At the hybrid DFT (HSE06) level, AsCuGa2S2 (No. 119) shows an enthalpy of formation of -0.60 eV per atom.

According to hybrid DFT (HSE06), cesium lanthanum molybdenum oxide (CsLaMo2O8) (No. 15) has a calculated E_g (direct) of 4.93 eV, a theoretical density of 5.47 g/cm^3 and a formation energy with respect to competing phases of 54 meV/atom.

At the hybrid DFT (HSE06) level, rutile F2Mg shows a calculated E_g (direct) of 9.47 eV. Experimentally, F2Mg (P42/mnm) has a band gap of 12.4 eV (reflectance).

At the hybrid DFT (HSE06) level, InP3O9 (P-1) shows a calculated E_g (direct) of 6.80 eV, a theoretical density of 2.88 g/cm^3 and a formation energy with respect to competing phases of -84 meV/atom. When InP3O9 (monoclinic, Cc) is measured, the density is 3.44 g/cm³ (calculated from lattice parameters).

According to DFT (r2SCAN), CuHo2O12Si4 (No. 2) (remark: 4f moments left out; the magnetic order is undecided) has a site magnetic moment (max.) of 0.72 μB, a saturation magnetisation μ_0M_s of 0.05 T and an energy by which FM order is favored over the best competing order of 0.0 meV per magnetic atom.

At the DFT (r2SCAN) level, strontium tin selenide (SrSn3Se4) (No. 6) shows a G-modulus of 15 GPa and a Young's modulus of 37 GPa.

According to DD-r²SCANH with spin-orbit coupling, STeZn2 (No. 122) has a DD-r²SCANH direct–fundamental gap difference E_g,dir − E_g of 0.00 eV.

According to the study of doping limits (r²SCAN, against HSE06's band edges), Bi6CaO20P4 (No. 2) has an E_pin(p-type) − E_VBM of 1.88 eV.